Computed values

Q: What does PET-OMat-S (machine-learned potential) give for the (010) surface of LaLuY2O6 in Cm (5.5 Å film)?
A: The surface energy γ is 1.34 J/m².

Task: estimate the DFT-r2SCAN result for a neutral O vacancy (site 1 of 3) in Ta2O5 in Cmmm (28-atom cell).
Answer: average outward displacement of the defect's nearest neighbors 0.043 Å and maximum change in position of a host atom 0.213 Å

Q: What does SCAN give for a (100)-oriented surface of LiBeAs in P4/nmm, no. 129 (thickness t = 3.7 Å)?
A: The conduction band minimum below the vacuum level is 2.28 eV.

Q: What does DFT-r2SCAN give for ordered Hf$_{0.75}$Zr$_{0.25}$N in Pm-3m, no. 221?
A: The mean atomic volume is 11.7 Å³ per atom.

Task: estimate the DFT-PBE result for Li4B2O5 in C2/c (remark: doubtful).
Answer: reciprocal of the direction-averaged inverse hole effective mass 3.305 m_e

Q: What does DFT-PBEsol give for the (001) surface of orthorhombic BaI2 in Pnma (10.6 Å film)?
A: The ⟨d$_{NN}$⟩ is 3.424 Å, the distance between the top and bottom atomic planes of the slab is 10.36 Å and the smallest interatomic separation is 3.424 Å.

Task: estimate the rev-vdW-DF2 result for a neutral Zr antisite on the Mo site (Zr$_{Mo}$) in ZrMoS$_4$ in P-6m2, no. 187 (24-atom host supercell).
Answer: average outward displacement of the defect's nearest neighbors 0.089 Å and maximum change in position of a host atom 0.095 Å

Q: What does DFT (LDA) give for a neutral missing Sn atom (v$_{Sn}$) (site 1 of 2) in Sn$_2$GeSiO$_8$ in Cmm2, no. 35 (24-atom host supercell) (remark: doubtful: the moment doesn't fit the electron count, so bands are partly filled on this k-mesh)?
A: The net spin magnetic moment per cell is 3.758 μB and the largest single-site spin moment (m$_{max}$) is 0.435 μB.

Task: estimate the optB88-vdW result for a (100)-oriented surface of monoclinic NaNiO$_2$ (thickness t = 7.5 Å) (remark: doubtful: the cells may differ in a second way, such as a distortion that only some of them made, so their differences needn't come from the stated change).
Answer: largest single-site spin moment (m$_{max}$) 0.647 μB

Q: What does DFT-PBEsol give for the (010) surface of YIn2N3 in Immm (7.2 Å film)?
A: The valence band maximum below the vacuum level is 4.14 eV.

Q: What does DFT-PBEsol give for Al substituting for Sn in SnSiGe2 in R3m (1 in 7)?
A: The DOS near E$_F$ (about ±0.4 eV) is 0.122 states/eV per atom.

Task: estimate the DFT (LDA) result for a (11-20)-oriented surface of Ti$_3$NbN$_4$ in R-3m, no. 166 (thickness t = 6.0 Å).
Answer: ⟨d$_{NN}$⟩ 1.984 Å, distance between the top and bottom atomic planes of the slab 4.452 Å and smallest interatomic separation 1.919 Å

Task: estimate the DFT-PBEsol result for a (100)-oriented surface of monoclinic Ga$_2$O$_3$ (thickness t = 11.9 Å).
Answer: conduction band minimum below the vacuum level 4.87 eV
Measurements on it find an electron affinity of 4 eV (single crystal, (100) face, photoemission spectroscopy).

Q: What does PET-OMat-S (machine-learned potential) give for a (001)-oriented surface of Ta$_3$Ge$_2$Si$_4$ in C222, no. 21 (thickness t = 13.2 Å)?
A: The surface energy γ is 2.07 J/m².

Q: What does SevenNet-0 (machine-learned potential) give for Y2Sc6AlInN10 in Pm?
A: The bulk modulus is 194 GPa.

Q: What does DFT-PBEsol give for a (11-20)-oriented surface of ordered Si$_{0.5}$Ge$_{0.25}$Sn$_{0.25}$ in R3m, no. 160 (hydrogen-terminated film, 8.1 Å thick)?
A: The calculated E$_{gap}$ is 1.03 eV.

Q: What does DFT-r2SCAN give for the (110) surface of Ga3AsN2 in Cmc21 (10.3 Å film)?
A: The conduction band minimum below the vacuum level is 4.08 eV.

Task: estimate the PET-MAD-S 1.6 (machine-learned potential) result for Zn2AsI in P3m1.
Answer: polycrystalline shear modulus in the Voigt-Reuss-Hill approximation 16.93 GPa, Young's modulus (Voigt–Reuss–Hill average) 42.71 GPa, c$_{11}$ 83.98 GPa, c$_{12}$ 30.55 GPa, c$_{13}$ 6.85 GPa and c$_{33}$ 39.80 GPa

Q: What does DFT-r2SCAN give for a (11-20)-oriented surface of ordered Ta$_{0.5}$Nb$_{0.5}$C in P-6m2, no. 187 (thickness t = 5.5 Å)?
A: The surface energy γ is 2.25 J/m².

Task: estimate the PET-OMat-S+D3(BJ) (machine-learned potential) result for a (11-20)-oriented surface of PbSiC$_2$ in P3m1, no. 156 (thickness t = 5.1 Å).
Answer: surface energy γ 1.15 J/m²

Task: estimate the DFT-PBEsol result for the (010) surface of Sr3Fe2O5 in Immm (3.8 Å film).
Answer: magnetization M 0.80 μB per atom

Q: What does DFT-HSE06 give for a (001)-oriented surface of RbBiO$_2$ in C2/c, no. 15 (thickness t = 5.0 Å)?
A: The conduction band minimum below the vacuum level is 1.65 eV.

Q: What does DFT-PBEsol give for a (100)-oriented surface of AgCu$_2$AuSn$_2$ in I4mm, no. 107 (thickness t = 6.2 Å)?
A: The DOS near E$_F$ (about ±0.2 eV) is 0.329 states/eV per atom.

Task: estimate the DFT-r2SCAN result for Re18SeN5 in P1 (close pair).
Answer: DOS near E$_F$ (about ±0.4 eV) 0.418 states/eV per atom

Task: estimate the HSE06+D3(BJ) result for the (11-20) surface of Ga3AlAs4 in P3m1 (8.0 Å film).
Answer: calculated E$_{gap}$ 2.07 eV
As measured, Ga0.75Al0.25As (alloy, F-43m) has a band gap of 1.81 eV (film, 300 K, direct, reflectivity).

Task: estimate the PBE0@PBE result for a (10-10)-oriented surface of ordered ZnS$_{0.5}$Se$_{0.5}$ in P6$_3$mc, no. 186 (thickness t = 16.8 Å).
Answer: calculated minimum direct band gap 3.377 eV

Task: estimate the revTPSS result for a (11-20)-oriented surface of ordered Hg$_{0.8}$Zn$_{0.2}$Se in R3m, no. 160 (thickness t = 6.5 Å) (remark: doubtful: it includes the strain energy of another functional's geometry).
Answer: surface energy γ 0.16 J/m²

Q: What does DFT (LDA) give for ordered Al$_{0.25}$Ga$_{0.75}$P in P-43m, no. 215?
A: The bulk modulus is 92 GPa.

Task: estimate the SCAN result for BaZnAsF in P4/nmm, no. 129.
Answer: calculated largest spacing between adjacent energy levels near the Fermi level 0.491 eV and calculated gap between the highest occupied and lowest unoccupied levels 0.491 eV

Q: What does DFT-PBE give for a neutral Tl antisite on the Ga site (Tl$_{Ga}$) in a sheet of TlGaSSe (36-atom host supercell, chemical potentials taken from the elemental phases) (remark: doubtful)?
A: The formation enthalpy is 0.15 eV.

Q: What does AM05 give for Ti$_3$CrMo$_2$N$_6$ in P-6, no. 174?
A: The magnetization M is 0.01 μB per atom.

Task: estimate the MACE-MPA-0 (machine-learned potential) result for a (010)-oriented surface of CoNiGeSi in P2$_1$/m, no. 11 (thickness t = 4.9 Å).
Answer: surface energy γ 1.69 J/m²